Task: estimate the optB88-vdW result for rhombohedral KZrTe$_2$ (R3m, No. 160) (remark: doubtful: it includes the strain energy of another functional's geometry).
Answer: formation energy -1.03 eV/atom

Q: What does r2SCAN+D4 give for UB2O6 (C2/c)?
A: The formation energy is -2.89 eV/atom.
In the lab, it shows a formation enthalpy of -2543 kJ/mol (298.15 K, reaction calorimetry).

Task: estimate the HSE06 result for FrRb2TaTe4 (I-42m).
Answer: formation energy -0.89 eV/atom

Q: What does r²SCAN give for tetragonal Hf$_4$CoAg (P4/mmm, No. 123) (remark: doubtful)?
A: The formation energy is -0.17 eV/atom.

Q: What does LDA give for cubic CsRbNaYCl$_6$ (F$\bar{4}$3m, No. 216)?
A: The formation energy is -2.33 eV/atom.

Task: estimate the GGA-PBEsol result for monoclinic Cd$_4$SeTe$_2$S (Pm, No. 6).
Answer: formation energy -0.45 eV/atom

Q: What does vdW-DF2 give for tetragonal LuZnSn$_2$ (P4/nmm, No. 129) (remark: doubtful: it includes the strain energy of another functional's geometry)?
A: The formation energy is -0.10 eV/atom.

Q: What does GGA-PBEsol give for orthorhombic V$_2$Ga$_3$Si (Fdd2, No. 43)?
A: The formation energy is -0.13 eV/atom.

Q: What does GGA-PBEsol give for Cs2SnCl4Br2 (I4/mmm)?
A: The formation energy is -1.54 eV/atom.

Task: estimate the GGA-PBEsol result for NaFeGe$_2$O$_6$ pyroxene (remark: not the ground state).
Answer: formation energy -1.63 eV/atom

Task: estimate the GGA-PBEsol result for orthorhombic Sc$_3$Hf$_4$Zr$_4$ (Immm, No. 71).
Answer: formation energy 0.04 eV/atom

Task: estimate the mBEEF result for Hf3Ti2N5 (I4/mmm) (remark: doubtful: it includes the strain energy of another functional's geometry).
Answer: formation energy -1.81 eV/atom